DFT results

When tetragonal strontium magnesium tungstate (+1.6% uniaxial strain along [001], other dimensions held) is calculated with PET-OMat-S (machine-learned potential), the energy relative to the unstrained cell is 2.191 meV/atom and the uniaxial stress, positive in tension is 3.328 GPa.

We ran DFT-PBE on monoclinic Sn2GeSi3N8 (space group Pm) (-1% biaxial strain in the (010) plane) (remark: doubtful) and found that its hole mass (harmonic mean over directions) is 2.327 m_e.

We ran GW (G0W0 from PBE) on cubic Li2O (dilithium oxide) (space group Pn-3m) and found that its computed band gap is 4.42 eV. Experimentally, Li2O (Fm-3m) has an optical gap of 6.6 eV (optical absorption).

We ran DFT (r2SCAN) on TiTaO4 (space group P-421m) (-1.5% biaxial strain in the (001) plane) and found that its volume is 11.2 Å³/atom.